tetragonal PtCuAu [I4mm] / r²SCAN / elastic constant C11: 266 GPa / elastic constant C12: 147 GPa / elastic constant C13: 178 GPa / elastic constant C33: 206 GPa / elastic constant C44: 72.8 GPa / elastic constant C66: 46.3 GPa
rhombohedral SrHfSb2 [R-3m] / r2SCAN+rVV10 / average QTAIM charge of Sr: 1.37 e / average QTAIM charge of Hf: 1.65 e / average QTAIM charge of Sb: -1.51 e
orthorhombic Cu2SnSe2S [Cmc21] / r²SCAN / Pugh's ratio B/G: 2.49 / speed of sound (longitudinal): 4.30 km s⁻¹ / transverse wave speed cT: 2.20 km s⁻¹ / mean acoustic wave velocity: 2.46 km s⁻¹ / T_Debye: 261 K / minimal lattice thermal conductivity (k_min): 0.61 W/m-K
Yb2MnS4 [Fd-3m] / r²SCAN / dNN(Mn–S): 2.43 angstrom / dNN(Yb–S): 2.70 angstrom
monoclinic Dy4O4(BO3)Cl [P21/c] / r²SCAN / effective mass of electrons along the crystallographic b axis: 2.1 m0 / me* along c: 10 m0 / effective mass of electrons normal to the (100) plane: 22 m0
Mn2FeZn [P4mm] / r²SCAN / DOS at EF: 0.49 per eV per atom
orthorhombic La3NiSn2 [Pnma] / r²SCAN / ΔEf: -0.76 eV atom⁻¹
trigonal CsTl2Bi2Cl9 [P-3m1] / r2SCAN+rVV10 / hole effective mass mh* in the (001) plane: 2.3 m0 / hole effective mass along c: 0.48 m0
cubic Nb15Rh [Pm-3m] / r²SCAN / unscreened free-electron (Drude) plasma energy: 6.84 eV / lowest plasmon excitation energy: 10.62 eV / plasmonic figure of merit −ε′/ε″ at 633 nm: 0.31 / solar absorptance αs (opaque): 30 % / visible light transmission (VLT) through a 10 nm film: 18 % / average imaginary part of the interband relative permittivity (800–2500 nm): 37
trigonal RbMnGaF6 [P312] / r2SCAN+U / Mn local moment: 4.28 μ_B
Cs2NaTiF6 [C2/m] / r2SCAN+U / average QTAIM charge of Cs: 0.92 e / average QTAIM charge of Na: 0.91 e / average QTAIM charge of Ti: 2.19 e / average QTAIM charge of F: -0.82 e
trigonal Cs3LaBi2O6 [P-3m1] / r2SCAN+rVV10 / splitting of the top two valence bands: 0.11 eV
Rb5SbO5 [C2/c] / r²SCAN / dNN(Sb–O): 1.96 angstrom / dNN(Rb–O): 2.70 angstrom
orthorhombic SrPd3Al5 [Cmcm] / r²SCAN / interband contribution to ε2 at 0.5 eV: 88 / interband contribution to ε2 at 0.75 eV: 52 / interband contribution to ε2 at 1 eV: 34 / interband contribution to ε2 at 1.25 eV: 29 / interband contribution to ε2 at 1.5 eV: 21 / interband contribution to ε2 at 2 eV: 9.9
monoclinic Sc4ZnGa [P21/m] / r²SCAN / Sc-3d N(EF) per eV per Sc atom: 1.00 / Zn-3d N(EF) per eV per Zn atom: 0.023 / Ga-4s N(EF) per eV per Ga atom: 0.016 / Ga-4p N(EF) per eV per Ga atom: 0.17
KCr(SO4)2 [P-3] / r2SCAN+U / μ0M: 0.22 T; vs experimental value: saturation moment per atom 0.25 μB (powder, 1.8 K, magnetisation against field)
tetragonal MgTa2Ru5B2 [P4/mbm] / r²SCAN / unscreened free-electron (Drude) plasma energy: 3.58 eV / smallest principal Drude plasma energy ħω_p: 2.60 eV / solar absorptance αs (opaque): 47 % / visible light transmission (VLT) through a 10 nm film: 16 % / hyperbolic bandwidth: 0.00 eV / average imaginary part of the interband relative permittivity (800–2500 nm): 25
Y2Te3 [P-1] / r2SCAN+rVV10 / splitting of the top two valence bands: 0.00 eV
trigonal RbNaCdSe2 [P3m1] / r2SCAN+rVV10 / Rb 4p PDOS per atom integrated over occupied states: 6.0 / normalized first moment of the occupied Rb 4p projected density of states about the VBM: -10.37 eV / Cd 4d PDOS per atom integrated over occupied states: 10 / normalized first moment of the occupied Cd 4d projected density of states about the VBM: -7.94 eV / Se 4p PDOS per atom integrated over occupied states: 5.3 / normalized first moment of the occupied Se 4p projected density of states about the VBM: -1.24 eV
monoclinic Ni2VTe3 [P21/m] / r2SCAN+rVV10 / maximum local spin magnetic moment μ_spin within a sphere: 1.23 μ_B
Ti6SiTe2 [P-62m] / r²SCAN / average QTAIM charge of Ti: 0.97 e / average QTAIM charge of Si: -2.37 e / average QTAIM charge of Te: -1.71 e
monoclinic Ni7Ge8 [P2/m] / r²SCAN / interband contribution to ε2 at 0.5 eV: 65 / interband contribution to ε2 at 0.75 eV: 48 / interband contribution to ε2 at 1 eV: 35 / interband contribution to ε2 at 1.25 eV: 28 / interband contribution to ε2 at 1.5 eV: 27 / interband contribution to ε2 at 2 eV: 22
orthorhombic YPd2Ga [Pnma] / r²SCAN / hyperbolic bandwidth: 0.00 eV / average imaginary part of the interband relative permittivity (800–2500 nm): 31
Na2PbI4 [Cmmm] / r2SCAN + spin-orbit coupling / valence-band spin splitting: 0.00 meV / VB spin-splitting coefficient α: 0.00 eV Å / spin splitting of the conduction band: 0.00 meV / spin-splitting coefficient αCB: 0.00 eV Å
tetragonal Ca2Ni4InSn3 [P-4m2] / r²SCAN / Ca-3d N(EF) per eV per Ca atom: 0.42 / Ni-3d N(EF) per eV per Ni atom: 0.60 / In-5s N(EF) per eV per In atom: 0.051 / In-5p N(EF) per eV per In atom: 0.47 / Sn-5s N(EF) per eV per Sn atom: 0.048 / Sn-5p N(EF) per eV per Sn atom: 0.49
tetragonal Cs4ZrTe4 [P42/nmc] / r2SCAN+rVV10 / magnitude of CQ(Zr): 7.53 MHz / highest NQR transition frequency for Zr: 2.26 MHz / Vzz(Te): -3.11 ×10²¹ V/m² / asymmetry parameter of the electric field gradient at Te: 0.82
tetragonal Nb4VW5 [P4/mmm] / r²SCAN / dNN(V–W): 2.71 angstrom / dNN(Nb–W): 2.78 angstrom
monoclinic Na3Mg2US6 [C2/m] / r²SCAN / magnetic moment: 0.00 μ_B/atom
monoclinic Pt3Au7 [C2/m] / r²SCAN / interband contribution to ε2 at 0.5 eV: 68 / interband contribution to ε2 at 0.75 eV: 40 / interband contribution to ε2 at 1 eV: 31 / interband contribution to ε2 at 1.25 eV: 29 / interband contribution to ε2 at 1.5 eV: 24 / interband contribution to ε2 at 2 eV: 16
orthorhombic Pt5Al [Cmmm] / r²SCAN / dNN(Pt–Al): 2.69 angstrom / Pt–Pt nearest-neighbor distance: 2.70 angstrom
Ba2Sr4As3F2 [I4/mmm] / r2SCAN+rVV10 / dNN(Sr–F): 2.51 angstrom / dNN(Ba–F): 2.76 angstrom / dNN(Sr–As): 3.17 angstrom / dNN(Ba–As): 3.31 angstrom
monoclinic SrLaMnN4 [P21/m] / r²SCAN / shear modulus: 30.3 GPa / Young modulus: 79.5 GPa / ν: 0.31 / mass per unit volume: 5.11 g/cm3 / B: 64.8 GPa / universal anisotropy index A^U: 1.0